Computed values

In the lab, O3SrTi (Pm-3m) shows a formation enthalpy of -1671 kJ/mol (298 K, Kubaschewski's thermochemical tables). PBE gives cubic O3SrTi (Pm-3m, No. 221) (initial space group: Pm-3m) (remark: doubtful: it includes the strain energy of another functional's geometry) an E_form of -3.11 eV per atom.
PBEsol predicts that In6AlN5As2 (R3m) has an E_form of 0.03 eV per atom.
As measured, O2Zr (phase not stated) has a formation enthalpy of -1100.8 kJ/mol (298 K). PBE gives O2Zr (P4_2/nmc, No. 137) an E_form of -3.40 eV per atom.
PET-OMat-S (machine-learned potential) gives Sn3C2Ge (Imm2) an E_form of 0.65 eV per atom.